DFT results

PoGa2S4 (I4/m) (biaxially strained by +3.6% in the (001) plane) was studied in RS-DDH, where its theoretical bandgap equals 2.76 eV.
Co2TaSi2 (I4/mmm) was studied in HSE12s, where its theoretical bandgap equals 0.00 eV.
half-Heusler CoNbSb (fixed CoZnSb cell) was studied in HISS, where its theoretical bandgap equals 0.00 eV.
ordered In0.2Ga0.8P0.6As0.4 (R3m) (+1.5% strain along the [11-20] axis, no transverse cell relaxation) was studied in HSE06, where its theoretical bandgap equals 1.46 eV.
Within HSE06, ordered Mg0.5Hg0.25Zn0.25Te0.5Se0.5 (Pmm2) is found to have a theoretical bandgap of 1.78 eV.
In4PSb3 (R3m) (-3% biaxial strain in the (0001) plane) was studied in r2SCAN+SOC (remark: doubtful: so small a gap may close between the k-points), where its theoretical bandgap equals 0.02 eV.
HfMo4Se10 (P-3m1) (fixed HfSn4Se10 cell) was studied in TASK, where its theoretical bandgap equals 0.00 eV.
Within HSE06, Ti3VIn2 (P4/mmm) (P = 10 GPa) is found to have a theoretical bandgap of 0.00 eV.
Within HSE06, Ge4S5O3 (P1) is found to have a theoretical bandgap of 3.32 eV.
Al2NP (Pmc2_1) was studied in r2SCAN+D3(BJ), where its theoretical bandgap equals 1.01 eV.
NaY2AgSe4 (P2/m) (uniaxial strain ∥ [010]: -2%) was studied in rev-vdW-DF2, where its theoretical bandgap equals 1.41 eV.
SrMgAg (P4/nmm) (fixed SrMgZn cell) was studied in HSE06, where its theoretical bandgap equals 0.00 eV.
Within PBEsol, SrYZn4 (Immm) is found to have a theoretical bandgap of 0.00 eV.
Within N12-SX, ordered In0.75Ga0.25P0.75As0.25 (Pm) (P = 4 GPa) is found to have a theoretical bandgap of 1.74 eV.
La2Cu2I (P-6m2) (fixed La2Ni2I cell) was studied in PBEsol, where its theoretical bandgap equals 0.00 eV.
Within PBEsol0, ordered GaP0.25As0.5Sb0.25 (I-4) is found to have a theoretical bandgap of 1.72 eV.
marcasite FeS2 (P = 8 GPa) was studied in B1WC, where its theoretical bandgap equals 2.24 eV.
ordered Mg0.25Cd0.75Se0.25Te0.75 (R3m) was studied in PBEsol, where its theoretical bandgap equals 0.77 eV.
Within rev-vdW-DF2, ordered Cs0.25K0.75Cl (Cmmm) is found to have a theoretical bandgap of 4.73 eV.
MgRh5 (R32) (P = 12 GPa) was studied in r2SCAN+D3(BJ), where its theoretical bandgap equals 0.00 eV.
Within r2SCANh, Cs2HfBr5I (I4mm) (uniaxial strain ∥ [110]: +1%) is found to have a theoretical bandgap of 3.76 eV.
Within HISS, CaGe2O5 (P-1) (+2% biaxial strain in the (100) plane) is found to have a theoretical bandgap of 5.56 eV.
Within MS-PBEl, Zr2AuAg (Cmmm) is found to have a theoretical bandgap of 0.00 eV.
SrTa2O6 (P4/mmm) was studied in HSEsol, where its theoretical bandgap equals 3.45 eV. When SrTa2O6 (Pnma) is measured, the band gap is 4.4 eV (powder, diffuse-reflection absorption spectroscopy).